DFT results

BaRu₂O₆ (Pbam), (100) slab, 9.0 Å thick layer by PBEsol → WF 4.69 eV
ilmenite NiTiO3 (R-3), La substituting for Ti, 1 in 8 by r²SCAN (remark: not the ground state) → substitution energy 2.57 eV
Sc₃PtGa₅ (P-62m), neutral point defect V_{Sc}, cell size N_atoms = 27 by r²SCAN → electronic density of states near the Fermi level (within about 0.4 eV) 0.322 states/eV per atom
Ta3W4Mo (P4/mmm), (110) surface, 6.8 Å film by r²SCAN → surface formation energy 3.31 J m⁻²
ZrBi (P4/nmm), (100) surface, 11.9 Å film by r²SCAN → WF 4.01 eV
CaAg₂SiS₄ (I222) by PBEsol → absorption edge at α = 10 μm⁻¹ 2.333 eV, spectral reflectance at 589 nm 28.22 %, refractive index n (λ = 589 nm) 3.253, extinction coefficient κ (λ = 589 nm) 0.199, refractive index n (λ = 193 nm) 2.056, extinction coefficient κ (λ = 193 nm) 1.822
Sc₄TiO₄Se₄ (C2/m), (100) slab, 19.7 Å thick layer by HSE12s (remark: doubtful) → calculated VBM–CBM gap 0.25 eV
Ti₄VCrN₆ (C2/m), neutral point defect v_{N} (next to 1 Cr, 3 Ti and 2 V), cell size N_atoms = 24 by r²SCAN → electronic density of states near the Fermi level (within about 0.4 eV) 0.441 states/eV per atom, near-EF spin polarization 6.95 %, net spin magnetisation per cell 6.832 μ_B, maximum site-projected spin moment 2.404 μ_B
ordered Mo₀.₇₅W₀.₂₅Rh₂ (Cm) by HSE06 → electronic density of states near the Fermi level (within about 0.4 eV) 0.552 states/eV per atom
Sr2Pt2Pd2P3 (I-4m2) by LDA → electronic density of states near the Fermi level (within about 0.2 eV) 0.412 states/eV per atom
RhPtPd2Ga2, (110) film, about 7 Å thick (on the ordered crystal's own axes), with Al for the outermost Ga by r²SCAN → WF 4.65 eV
ordered Mg₀.₅Zn₀.₅Ag (Fm-3m) by PBEsol → average volume per atom 16.2 A^3/atom [measured: volume = 16.78 Å³/atom (diffraction)]
BiNiF₆ (R-3), point defect Ge_{Bi}, 1 of 4 replaced by r2SCAN+rVV10 (remark: doubtful: the cell isn't fully relaxed) → electronic density of states near the Fermi level (within about 0.4 eV) 0.226 states/eV per atom, near-EF spin polarization 5.88 %, net spin magnetisation per cell 6.087 μ_B, maximum site-projected spin moment 1.920 μ_B
Ti₂Pt₃ (Cmcm) by HSE12 → electronic density of states near the Fermi level (within about 0.2 eV) 0.375 states/eV per atom
InGaPAs (P2), neutral point defect In_{As} (site 2 of 2), 24-atom supercell, referenced to the pure elements by LDA (remark: doubtful: it includes the strain energy of another functional's geometry) → defect formation enthalpy ΔHf 1.79 eV
Co₂PtNi₄ (Imm2), (010) slab, 5.2 Å thick layer by PBEsol → WF 4.98 eV